{"formula": "WC-type TaC", "sg": "P-6m2", "xc": "LDA", "volume [Å³/atom]": 11.1, "measured": "TaC (Fm-3m): volume 11.04 Å³/atom (diffraction)"}